Calculations on ScGaZnO4 (R3m) (-3% uniaxial strain along [11-20]) with PET-OMat-S (machine-learned potential) yield an atomic volume of 11.6 Å^3/atom.
Calculations on RbOH (#63) with PBE yield an atomic volume of 18.7 Å^3/atom.
Calculations on NdVO3 (neodymium vanadium oxide) (#221) (at 6 GPa) with MACE-MPA-0 (machine-learned potential) yield an atomic volume of 11.9 Å^3/atom. Experiment gives NdVO3 (Pm-3m) at ambient pressure a volume of 11.77 Å³/atom (diffraction).
With GFN1-xTB (tight binding), we obtain for ordered AlP0.5As0.5 (#160) (+1% biaxial strain in the (0001) plane) an atomic volume of 21.8 Å^3/atom.